First-principles data

PW91 run on GaInN2 (space group P4/mmm) (remark: doubtful) finished: mean density of states in a window of roughly ±0.2 eV centred on E_F = 0.122 states/eV per atom
LDA run on NiFeB2 (space group Pmc2_1), -1.6% axial strain in the [010] direction (remark: doubtful) finished: mean density of states in a window of roughly ±0.2 eV centred on E_F = 0.234 states/eV per atom
PBE run on Al3Ir2Ti (space group P-3m1) finished: crystallographic density D_x = 9.351 g/cc, average nearest-neighbor distance ⟨d_NN⟩ = 2.654 Å, cell parameter a = 2.875 Å, c-axis length = 12.73 Å, mean distance between the iridium site and the 12 closest atoms = 2.745 Å
PBEsol run on hcp Ag (space group P63/mmc) finished: crystallographic density D_x = 10.76 g/cc, average nearest-neighbor distance ⟨d_NN⟩ = 2.849 Å, cell parameter a = 2.849 Å, c-axis length = 4.735 Å, mean distance between the silver site and the 12 closest atoms = 2.866 Å [lab value: a = 2.93, c = 4.79 Å (diffraction); Ag (Fm-3m): density 10.5 g/cm³ (bulk)]